DFT results

- Mg4S3Te (space group P3m1): GGA-PBEsol stiffness matrix element C13 35.18 GPa, stiffness matrix element C33 79.92 GPa, stiffness matrix element C44 12.38 GPa, polycrystalline Poisson's ratio ν (Hill average) 0.361, isotropic aggregate VP 5.159 km s⁻¹, polycrystalline transverse sound velocity 2.406 km s⁻¹
- SnSi7C8 (space group P3m1): GGA-PBEsol electron effective mass 0.38 m₀
- rock-salt SiC (space group Fm-3m): SCAN cell volume per atom 8.1 Å3/atom; vs experiment: SiC (R3m): volume 10.34 Å³/atom (diffraction)
- ordered GeS0.25Se0.5Te0.25 (space group No. 6), +2.4% uniaxial strain along [100]: rev-vdW-DF2 cell volume per atom 24.4 Å3/atom
- In2AlAs2P (space group No. 156), at 3 GPa: GGA-PBEsol harmonic average of the effective mass of holes over crystal directions 0.133 m₀
- HfTa2O6 (space group No. 164), on the lattice of HfZr2O6: optB86b-vdW+U N(E) within ~0.2 eV of EF 0.414 states/eV per atom
- ordered W0.5Mo0.5S0.75Se1.25 (space group No. 6), +2.4% biaxial strain in the (001) plane, other dimensions held: PBE+D3(BJ) harmonic average of the effective mass of holes over crystal directions 0.762 m₀, strain energy Es 16.06 meV/atom, half-trace of the in-plane stress tensor (compression negative) 5.526 GPa
- Ni6GeSi5 (space group No. 25): AM05 (remark: doubtful: it includes the strain energy of another functional's geometry) heat of formation -0.53 eV per atom
- AlB3N3P (space group No. 25): MACE-MPA-0 (machine-learned potential) (remark: doubtful: it includes the strain energy of another functional's geometry) heat of formation -0.33 eV per atom
- Zn4WO7 (space group No. 216), -1% biaxial strain in the (111) plane: LDA lattice parameter along the a axis 8.376 Å, ρ 6.302 g cm⁻³, avg. NN distance rNN 1.887 Å, min. O–1NN distance 1.856 Å, longest O–X distance (X = first-shell neighbor) 1.918 Å, εzz (z normal to the (111) plane) 1.076 %
- BiSbSeTe2, nanosheet, +1% biaxial strain in its plane: GGA-PBE (remark: doubtful) ionization potential (IP) 5.34 eV
- GaAlNP (space group No. 25), +0.5% biaxial strain in the (010) plane: GGA-PBE lattice parameter along the a axis 3.529 Å, cell parameter along the b axis 3.559 Å, lattice parameter c 4.975 Å, ρ 3.765 g cm⁻³, avg. NN distance rNN 2.091 Å, min. N–1NN distance 1.987 Å
- ordered Cd0.5Zn0.5S (space group No. 156): GGA-PBEsol (remark: without LO-TO splitting) highest phonon wavenumber at q = 0 (without LO–TO splitting) 326 cm-1
- stannite-type Cu2HgSiTe4: MACE-MPA-0 (machine-learned potential) (remark: without LO-TO splitting) highest phonon wavenumber at q = 0 (without LO–TO splitting) 319 cm-1
- ScTaO4 (space group No. 14), on the lattice of YTaO4: r²SCAN electron effective mass 0.72 m₀
- ordered Sn0.5Si0.5O2 (space group No. 65), +1.2% biaxial strain in the (010) plane: GW (G₀W₀@PBE) calculated band gap 3.80 eV